First-principles data

Within r2SCAN, tetragonal CuAu2Sc3 (110) in P4/mmm (7.0 Å film) is found to have a mean NN distance of 2.796 Å, a film thickness t from the outermost nuclear positions of 4.807 Å and a minimum nearest-neighbour distance of 2.640 Å.

NaFeSO4F in P-1 was studied in HISS (remark: doubtful), where its computed largest eigenvalue gap in the neighborhood of the Fermi level equals 5.984 eV.

tetragonal La2H5 in I41/amd was studied in PBEsol, where its mean density of states in a window of roughly ±0.4 eV centred on EF equals 0.191 states/eV per atom.

monoclinic CdMgSeTe (010) in Cc (13.2 Å film) was studied in HSE06, where its E_vac − E_VBM equals 6.3 eV.

La4Ti2Zn2Bi3AsO4 in Fmm2 was studied in r2SCAN+D3(BJ) (remark: doubtful: it includes the strain energy of another functional's geometry), where its formation enthalpy equals -1.9 eV per atom.

The (001) surface of ZnInGa in C2/m (17.9 Å film) was studied in PBEsol, where its mean NN distance equals 2.647 Å, its film thickness t from the outermost nuclear positions equals 16.43 Å and its minimum nearest-neighbour distance equals 2.549 Å.

Within EV93, a sheet of MgTeMoO6 in P21212 (1 layer) is found to have an electron band mass of 1.21 m_0.

A neutral Ga-on-Mn antisite (GaMn) in orthorhombic GaAu2Mn in Pmmm (32-atom cell, from the pure elements) was studied in r2SCAN, where its formation energy equals 0.8 eV.

Substitutional Pt on the Ir site (PtIr) (site 2 of 2) in trigonal Ir2SrP2 in P32 (1 in 18) was studied in r2SCAN+rVV10, where its computed largest eigenvalue gap in the neighborhood of the Fermi level equals 0.243 eV and its computed ε(lowest unoccupied) − ε(highest occupied) equals 0.000 eV.

Within PBEsol, monoclinic Ga4Ag2As2Se3S in C2 is found to have a transverse wave speed cT in a polycrystalline solid of 2.117 km s⁻¹ and a θD from elastic constants of 247.7 K.

Within r2SCAN, substitutional Bi on the Mn site (BiMn) in hexagonal CoMnGe in P63/mmc (1 in 12) is found to have a mean density of states in a window of roughly ±0.4 eV centred on EF of 0.536 states/eV per atom, a spin polarization near the Fermi level of -15.70 %, a total magnetic moment per cell of 43.89 Bohr magnetons and a largest atomic spin magnetic moment of 4.210 Bohr magnetons.

A neutral Sb-on-Sc antisite (SbSc) (site 1 of 2) in a sheet of Bi2Sc2Sb2Te9 (30-atom cell) was studied in HSE06, where its computed largest eigenvalue gap in the neighborhood of the Fermi level equals 1.432 eV and its computed ε(lowest unoccupied) − ε(highest occupied) equals 1.432 eV.

Within PBEsol, substitutional In on the Ti site (InTi) in C11b PdTi2 (1 in 18) is found to have a ΔE_sub of 0.3 eV.

Within r2SCAN, trigonal Co7Rh2Ru3 in P3m1 (remark: doubtful) is found to have a formation enthalpy of 0.1 eV per atom.

cubic AlNiRuMg (110) in F-43m (16.8 Å film) was studied in HSE06 (remark: doubtful: it includes the strain energy of another functional's geometry), where its surface energy equals 2.0 J/m².

Within GW (G0W0@r2SCAN), rhombohedral LaRbS2 (11-20) in R-3m (4.3 Å film) (remark: doubtful) is found to have a computed E_gap of 5.5 eV. When LaRbS2 (R-3m) is measured, the band gap is 3.84 eV (doped, band edge in photoluminescence excitation).

Within MACE-MPA-0 (machine-learned potential), substitutional Se on the Sb site (SeSb) in monoclinic SnCs2Sb2 in C2/c (1 in 12) is found to have a ΔE_sub of -1.2 eV.

Substitutional Ge on the Ga site (GeGa) in GaMo2C MAX phase (1 in 8) was studied in r2SCAN, where its a-axis lattice constant equals 3.072 Å, its lattice parameter c equals 12.97 Å, its mean distance between the dopant and its 12 nearest neighbours equals 2.885 Å and its per-atom volume change ΔV/V0 equals 0.110 %.

tetragonal BiAgOSe in P4/nmm was studied in PBEsol, where its bulk modulus K equals 84 GPa.

Within MACE-MPA-0 (machine-learned potential), rhombohedral Zn2Ca2SrSi2 (11-20) in R-3m (10.4 Å film) is found to have a surface energy of 0.8 J/m².

Ti5Re3 in Pmm2 was studied in HSEsol, where its volume equals 15 Å³ per atom.

Within optB86b-vdW, a two-dimensional (2D) nanosheet of rhombohedral Bi2PoSe2 in R3m (1 layer) is found to have a hole effective mass (harmonic mean over directions) of 0.469 m_0.

Within PET-OMat-S (machine-learned potential), tetragonal Pd4Pt4Fe in I4/mmm is found to have a minimum optical phonon frequency ω_min at the Γ point (imaginary modes negative) of 90.51 cm^-1.

Within r2SCAN+D3(BJ), orthorhombic W3TiN4 in Imm2 is found to have a formation enthalpy of -0.8 eV per atom.

trigonal TiZr2HfN4 in P3m1 was studied in optB88-vdW, where its mean density of states in a window of roughly ±0.4 eV centred on EF equals 0.299 states/eV per atom.

Within PET-OMat-S (machine-learned potential), rhombohedral Al3CuNb2 in R-3m is found to have a volume of 15 Å³ per atom.

A neutral Ca vacancy in CaLaPd2As2 in P-3m1 (24-atom cell) was studied in PBEsol, where its mean density of states in a window of roughly ±0.4 eV centred on EF equals 0.524 states/eV per atom.

rhombohedral CaSrNCl (11-20) in R3m (3.7 Å film) was studied in SCAN+rVV10, where its computed E_gap equals 1.2 eV.

Substitutional As on the Al site (AsAl) in L10 AlTi (12.5% As) was studied in HSE12, where its mean density of states in a window of roughly ±0.4 eV centred on EF equals 0.431 states/eV per atom.

Substitutional Sn on the Ge site (SnGe) in beta-SrGeP2O8 (1 in 4) was studied in r2SCAN, where its ΔE_sub equals -0.1 eV.

Within PBEsol, a neutral Cu vacancy (VCu) in orthorhombic AlCuNiPt in Pmmm (32-atom cell) is found to have a mean density of states in a window of roughly ±0.4 eV centred on EF of 0.392 states/eV per atom.

hexagonal In3Pt2PdU3 in P-6 was studied in PBEsol, where its mean density of states in a window of roughly ±0.4 eV centred on EF equals 2.193 states/eV per atom, its spin polarization near the Fermi level equals 73.60 %, its largest atomic spin magnetic moment equals 1.960 Bohr magnetons and its ΔH_mix relative to UPdIn (P-62m) and UPtIn (P-62m) equals 11.80 meV atom⁻¹.